Simulation summary

* hexagonal NaIBr2 (P6_3/mmc, no. 194): PBEsol energy of formation -0.98 eV/atom
* K2NaNbSe4 (I-42m), (100) surface, 15.9 Å film: LDA (remark: doubtful: the cells may differ in a second way, such as a distortion that only some of them made, so their differences needn't come from the stated change) calculated band gap 1.56 eV
* Mg2AgInS4 (I-42m), Ga substituting for Mg, 1 in 10: r2SCAN (remark: doubtful: the moment doesn't fit the electron count, so bands are partly filled on this k-mesh) net spin moment of the cell 0.750 μB, largest spin moment on one atom 0.170 μB
* trigonal RbGeVCl6 (P312, no. 149), neutral Cl_i defect, 27-atom cell: HSEsol (remark: doubtful) calculated widest gap near the Fermi level 1.173 eV
* InAl5As6 (P-4m2), C substituting for As (site 2 of 3), 1 in 12: TASK (remark: doubtful) calculated widest gap near the Fermi level 2.011 eV
* 2H delafossite AlAuO2: PBEsol (remark: doubtful) hole mass (harmonic mean over directions) 1.199 m_e
* tetragonal CoIr3La2Si4 (P-4m2, no. 115): r2SCAN+rVV10 density of states within about 0.4 eV of the Fermi level 0.446 states/eV per atom
* Cs2AgBiCl6 (I4/m), (100) surface, 3.8 Å film: HSE06 calculated band gap 0.62 eV; vs expt.: bulk Cs2AgBiCl6 (cubic double perovskite, Fm-3m): band gap 2.77 eV (powder, optical absorption)